Computed values

[r2SCAN+D4] BC2LiO6 (space group C2): cell volume per atom = 9.0 Å3/atom
[r2SCAN] Ca2Fe3O8 (space group P-1): cell volume per atom = 11.6 Å3/atom
[r2SCAN] LiNbO3-type FeO3Sc: cell volume per atom = 10.8 Å3/atom
[r2SCAN+D3] Br7STa3 (space group Cm): cell volume per atom = 25.1 Å3/atom
[r2SCAN] Br6Cs2Sb (space group R-3m): cell volume per atom = 36.9 Å3/atom
[r2SCAN] BaFeF5 (space group P21): cell volume per atom = 14.1 Å3/atom [experiment: BaFeF5 (P21/c): volume = 15.30 Å³/atom (diffraction)]
[r2SCAN+rVV10] I2NbSe2 (space group P-1): cell volume per atom = 30.3 Å3/atom
[PBE] B2Co2Er (space group I4/mmm): cell volume per atom = 11.5 Å3/atom